Simulation summary

compound	space group	case	theory	remark	result	expt.
Al5Cu4Au	Cm	-	DFT-r2SCAN	-	formation enthalpy -0.25 eV atom⁻¹	-
delafossite CoPtO2	-	-	DFT-PBEsol	-	mean magnitude of the group velocity on the Fermi surface 5.983 10⁵ m/s	-
Pb4S2SeTe (11-20)	R3m	4.4 Å thick layer	BLYP	-	calculated smallest valence-to-conduction band gap at the same k-point 1.621 eV	-
Ge3N4	I-43d	Bi substituting for Ge, 16.7% Bi	DFT-PBEsol	doubtful	net spin magnetic moment per cell 0.342 μB; maximum local spin moment 0.050 μB	-
hexagonal niobium diboride	-	tantalum substituting for niobium (Ta_Nb), +1.2% (0001) epitaxial strain, dopant fraction 1/8	DFT-PBEsol	-	DOS near EF (about ±0.4 eV) 0.316 states/eV per atom	-
WMoS4	R3m	neutral S-on-W antisite, 24-atom cell	DFT-PBE	doubtful	net spin magnetic moment per cell 0.331 μB; maximum local spin moment 0.068 μB	-
SnZrO4	I41/a	-	rigid-ion Morse (force field)	doubtful: the cell and its end members may not have kept one structure	mixing energy relative to ZrO2 and SnO2 in the P42/nmc structure 11.34 meV per atom	-
SrFe2As2	I4/mmm	(101) surface, 3.8 Å film	DFT-PBEsol	doubtful	E_vac − E_CBM 4.27 eV	-
Al7Cu2Co2Ru4	Cm	molybdenum substituting for ruthenium (Mo_Ru) (next to 7 Al, 2 Co, 2 Cu and 3 Ru), x_Mo = 25%	DFT-PBEsol	-	lattice parameter a 14.92 Å; b-axis lattice constant 2.945 Å; cell length c 9.215 Å; average distance from the dopant site to its 14 nearest neighbors 2.789 Å; relative change in volume per atom 1.509 %	-
GeBiSbTe4	R3m	free-standing 2D crystal, number of layers: 1	r2SCAN+rVV10	doubtful: it includes the strain energy of another functional's geometry	formation enthalpy -0.08 eV atom⁻¹	-
orthorhombic germanium monoselenide	-	free-standing 2D crystal, 2L	rev-vdW-DF2	-	E_vac − E_CBM 3.70 eV	GeSe (Pnma): electron affinity = 4.27 eV (ionisation energy less the band gap)
YLaGeI2	R3m	free-standing 2D crystal, number of layers: 1	r2SCAN+rVV10	doubtful	E_vac − E_CBM 4.29 eV	-
AlGaN2 (11-20)	P3m1	9.4 Å thick layer	DFT-PBEsol	-	ionization potential (IP) 5.87 eV	-
Ga2InN3 (100)	Cmc21	5.0 Å thick layer	TPSS	doubtful: it includes the strain energy of another functional's geometry	surface formation energy 1.69 J/m2	-
Sb3GaSe4Te2	Cm	-	r2SCAN+D3(BJ)	-	volume per atom 28.0 Å³ per atom	-
ZrHfSe2Te2	P-3m1	-	optB88-vdW	doubtful	DOS near EF (about ±0.4 eV) 0.245 states/eV per atom	-